{"formula": "Ba2PdAu", "sg": "P21/m", "xc": "r2SCAN meta-GGA", "formation energy [eV per atom]": -0.70}
{"formula": "HoTcSi (holmium technetium silicide)", "sg": "Pnma", "xc": "r2SCAN meta-GGA", "formation energy [eV per atom]": -0.67}
{"formula": "TiSiS", "sg": "P4/nmm", "xc": "r2SCAN meta-GGA", "formation energy [eV per atom]": -1.07}
{"formula": "IF5", "sg": "Cm", "xc": "vdW-DF-cx", "formation energy [eV per atom]": -1.64}
{"formula": "HfNiGa2", "sg": "I4mm", "xc": "r2SCAN meta-GGA", "formation energy [eV per atom]": -0.58}
{"formula": "AlB2-type Ni2Th", "xc": "DFT (PBE)", "formation energy [eV per atom]": -0.43}
{"formula": "BaPt2Si2 (barium platinum silicide)", "sg": "I4/mmm", "xc": "r2SCAN meta-GGA", "formation energy [eV per atom]": -0.85}
{"formula": "Li2ZnCl4 (lithium zinc chloride)", "sg": "I4/mmm", "xc": "r2SCAN meta-GGA", "formation energy [eV per atom]": -1.73}
{"formula": "α-MnAs", "sg": "P63/mmc", "xc": "DFT (PBE)", "formation energy [eV per atom]": -0.21, "lab value": "formation enthalpy = -14 kcal/mol (298 K)"}
{"formula": "intermetallic Ir3Pt", "sg": "Pm-3m", "xc": "r2SCAN meta-GGA", "formation energy [eV per atom]": 0.10}
{"formula": "kieserite-type MgSeO4·H2O", "sg": "C2/c", "xc": "DFT (PBEsol)", "formation energy [eV per atom]": -1.39, "lab value": "MgSeO4(H2O)1 (phase not stated): formation enthalpy = -1298.2 kJ/mol (powder, 298.15 K, solution calorimetry)"}
{"formula": "Zn3B2O6", "sg": "Pnnm", "xc": "r2SCAN meta-GGA", "formation energy [eV per atom]": -2.04}
{"formula": "NaBaI3", "sg": "R-3", "xc": "r2SCAN+rVV10", "formation energy [eV per atom]": -1.77}
{"formula": "CsLiWO4 (cesium lithium tungsten oxide)", "sg": "F-43m", "xc": "rev-vdW-DF2", "formation energy [eV per atom]": -2.36}
{"formula": "Y2GeBr2", "sg": "R-3m", "xc": "r2SCAN+rVV10", "formation energy [eV per atom]": -1.70}
{"formula": "intermetallic YTi6Rh3", "sg": "Cmcm", "xc": "r2SCAN meta-GGA", "formation energy [eV per atom]": -0.57}
{"formula": "NaGeSbTe3", "sg": "P3m1", "xc": "r2SCAN+rVV10", "formation energy [eV per atom]": -0.36}
{"formula": "RhGe", "sg": "P6/mmm", "case": "no spin", "xc": "r2SCAN meta-GGA", "formation energy [eV per atom]": -0.36, "lab value": "RhGe (Pnma): formation enthalpy = -113.8 kJ/mol (direct synthesis calorimetry)"}
{"formula": "InBaGeH", "sg": "R-3m", "xc": "r2SCAN+rVV10", "formation energy [eV per atom]": -0.50}
{"formula": "intermetallic TiPd", "sg": "P4/mmm", "case": "treated as non-magnetic", "xc": "r2SCAN+rVV10", "formation energy [eV per atom]": -0.52}
{"formula": "CaMgSi", "sg": "Pnma", "xc": "r2SCAN meta-GGA", "formation energy [eV per atom]": -0.51}
{"formula": "MnV2O7 (manganese vanadium oxide)", "sg": "R-3", "xc": "r2SCAN+U", "formation energy [eV per atom]": -2.15}
{"formula": "LaI2", "sg": "I4/mmm", "xc": "r2SCAN+rVV10", "formation energy [eV per atom]": -1.65}
{"formula": "intermetallic CsRhPtPb2", "sg": "I-4m2", "xc": "DFT (PBE)", "formation energy [eV per atom]": -0.16}
{"formula": "Li4SiTeS3", "sg": "Pnma", "xc": "r2SCAN meta-GGA", "formation energy [eV per atom]": -1.19}
{"formula": "RaAu2", "sg": "P6/mmm", "xc": "DFT (PBE)", "formation energy [eV per atom]": -0.69}
{"formula": "Tl2CuAlCl6 (thallium copper aluminum chloride)", "sg": "R3", "xc": "r2SCAN+rVV10", "formation energy [eV per atom]": -1.37}
{"formula": "LiLuO2 (lithium lutetium oxide)", "sg": "I41/amd", "xc": "rev-vdW-DF2", "formation energy [eV per atom]": -3.08}
{"formula": "BaOs2Al9", "sg": "P6/mmm", "xc": "r2SCAN meta-GGA", "formation energy [eV per atom]": -0.41}
{"formula": "BaW2P2 (barium tungsten phosphide)", "sg": "I4/mmm", "case": "treated as non-magnetic", "xc": "DFT (PBE)", "formation energy [eV per atom]": -0.51}
{"formula": "La3InBr3 (lanthanum indium bromide)", "sg": "Pm-3m", "xc": "r2SCAN+rVV10", "formation energy [eV per atom]": -1.54}
{"formula": "Cs4Sn2O2F10", "sg": "C2/m", "xc": "r2SCAN+rVV10", "formation energy [eV per atom]": -2.71}